Formula & Symmetry & Theory & Result & lab value \\
\hline
Zr₆NiC₄ (zirconium nickel carbide) & Cmcm, orthorhombic & r2SCAN & nickel electric field gradient (V_zz) -7.47 ×10²¹ V/m²; EFG asymmetry parameter η at the Ni site 0.11; absolute value of eQV_zz/h at the nickel nucleus 29.2 MHz; highest nuclear quadrupole resonance frequency of nickel 14.7 MHz & - \\
CaNi₂Sn intermetallic & R3̄m, rhombohedral & r2SCAN & DOS at E_F with SOC 0.56 per eV per atom & - \\
AgNbWO₆ (silver niobium tungsten oxide) & P3̄1c, trigonal & r2SCAN shifted to the HSE06 gap & E_onset (direct absorption, α = 1/μm) 3.05 eV; calculated optical absorption onset relative to E_g 0.17 eV; E_onset (direct absorption, α = 10/μm) 3.38 eV; direct absorption coefficient at 589 nm 0.00 per μm; theoretical maximum power conversion efficiency of a 0.5 μm thick solar cell from direct absorption 3.8 % & - \\
K₂CaMgBi₂ intermetallic & P4̄m2, tetragonal & r2SCAN+rVV10 shifted to the HSE06 gap & real part of the refractive index at 589 nm with the electric field perpendicular to c 3.48; refractive index along the c axis at 589 nm 3.41 & - \\
C9H15NOS & P-1 & r2SCAN+rVV10 & atomic volume 8 Å^3/atom & - \\
GaTiSe3 & Pnma & r2SCAN+rVV10 & shear modulus 16.9 GPa; modulus of elasticity in tension 43.3 GPa; Poisson's ratio 0.28; crystal density 4.85 g/cm3; bulk modulus 32.8 GPa; universal anisotropy index A^U 1.4 & - \\
Cs2HfCl6 & Fm-3m & r2SCAN & E_g (r2SCAN, no SOC) 4.61 eV & optical gap 5.6 eV (powder, photoluminescence excitation maximum of the intrinsic 375 nm emission) \\
La₂Zn₄GeSi₃ & P4̄m2, tetragonal & r2SCAN & abs. cross section per particle volume (small sphere in water, 400–700 nm) 12 μm²/μm³; abs. cross section per particle volume (small sphere in water, 700–1350 nm) 4.2 μm²/μm³ & - \\
Sc12Co6Al & Im-3 & r2SCAN & mean Sc Bader volume 13.9 Å3; mean Co Bader volume 24.0 Å3; mean Al Bader volume 39.7 Å3 & - \\
SrGe2S5 & Fd-3m & r2SCAN+rVV10 & number of electrons in occupied 4s states per Ge atom 1.2; centre of gravity of the occupied Ge 4s states with respect to the top of the valence band -10.05 eV; number of electrons in occupied 4p states per Ge atom 2.2; number of electrons in occupied 3p states per S atom 4.7; centre of gravity of the occupied S 3p states with respect to the top of the valence band -2.02 eV & - \\
EuCu₄Al₈ intermetallic & I4/mmm, tetragonal & r2SCAN & ρλ figure of merit along the worst transport axis 25.2 ×10⁻¹⁶ Ω m² & - \\
La₅Ni₂Al intermetallic & I4/mcm, tetragonal & r2SCAN & net magnetic moment μ 0.0 μB per atom & - \\